At the PBE level, Zn3CdSSeTe2 in Pmm2 shows a volume of 27 Å³/atom.
According to PET-MAD-S 1.6 (machine-learned potential), zinc-blende CdS in F-43m has a volume of 25 Å³/atom. As measured, it has a volume of 24.81 Å³/atom (diffraction).
According to PBEsol, AuCu3-type LaPd3 has a volume of 18 Å³/atom. Experimentally, it has a volume of 18.98 Å³/atom (diffraction).
According to SevenNet-l3i5 (machine-learned potential), SiSn3 in No. 122 has a volume of 25 Å³/atom.
According to r2SCAN, NiCu5 in C2/m has a volume of 11 Å³/atom.
According to PET-MAD-S 1.6 (machine-learned potential), CuPt-type AgPt has a volume of 16 Å³/atom.
According to PET-OMAD-S+D3(BJ) (machine-learned potential), MoSSe3W in No. 156 has a volume of 18 Å³/atom.
According to PBE+D3(BJ), Hf3S4Se4Zr in No. 6 has a volume of 23 Å³/atom.
According to PBEsol, Pd4Se3Te5 in No. 146 has a volume of 22 Å³/atom.
According to SevenNet-0 (machine-learned potential), CuInO2 in No. 156 has a volume of 14 Å³/atom. In experiments on CuInO2 (R-3m), the volume is 13.60 Å³/atom (diffraction).
At the Tersoff (force field) level, diamond cubic Si in No. 227 shows a volume of 20 Å³/atom. When it is measured, the volume is 20.02 Å³/atom (diffraction).
According to PBE, Ga3InP4 in No. 156 has a volume of 22 Å³/atom.
According to LDA, diamond-cubic Ge has a volume of 22 Å³/atom. In experiments on Ge (Fd-3m), the volume is 22.64 Å³/atom (298 K, diffraction).
At the rigid-ion Morse (force field) level, ilmenite-type ZnSnO3 in R-3 shows a volume of 11 Å³/atom.
According to r2SCAN, Ag3AuMg4 in No. 229 has a volume of 18 Å³/atom.
According to PBEsol, α-quartz O2Si has a volume of 13 Å³/atom. Experimentally, it has a volume of 12.54 Å³/atom (diffraction).
At the PET-OMat-S (machine-learned potential) level, Cl6CsKLaLi in No. 119 shows a volume of 31 Å³/atom.
At the MACE-MPA-0 (machine-learned potential) level, CdMgTe2 in No. 160 shows a volume of 36 Å³/atom.
According to LDA, PtS4Sn in No. 12 has a volume of 20 Å³/atom.
According to r2SCAN, W2MoC3 in Cm has a volume of 10 Å³/atom.
According to PBEsol, EuS in No. 225 has a volume of 23 Å³/atom. When it is measured, the volume is 26.58 Å³/atom (diffraction).
According to PBEsol, CoIrNi5PdSi8 in No. 6 has a volume of 12 Å³/atom.
At the PET-MAD-S 1.6 (machine-learned potential) level, AlMoNb in No. 156 shows a volume of 16 Å³/atom.
According to SevenNet-0+D3(BJ) (machine-learned potential), CuInS2 in No. 40 has a volume of 21 Å³/atom. In experiments on CuInS2 (I-42d), the volume is 21.20 Å³/atom (diffraction).
At the PET-OMAD-S (machine-learned potential) level, CdHg5Te6 in No. 1 shows a volume of 30 Å³/atom.
At the GFN1-xTB (tight binding) level, As3In6P2Sb in No. 8 shows a volume of 28 Å³/atom.
According to r2SCAN, AlGaN2 in Pmn21 has a volume of 11 Å³/atom.
According to PBEsol, ScBiAl2O6 in P42/mcm has a volume of 10 Å³/atom.
According to PBE, C3NbSi2 in No. 36 has a volume of 11 Å³/atom.
According to PET-MAD-S 1.6 (machine-learned potential), BiSb3V6 in No. 160 has a volume of 18 Å³/atom.
According to LDA, Nb2W2S3Se4Te in Cm has a volume of 20 Å³/atom.
According to r2SCAN, Al3GaSbAs3 in R3m has a volume of 24 Å³/atom.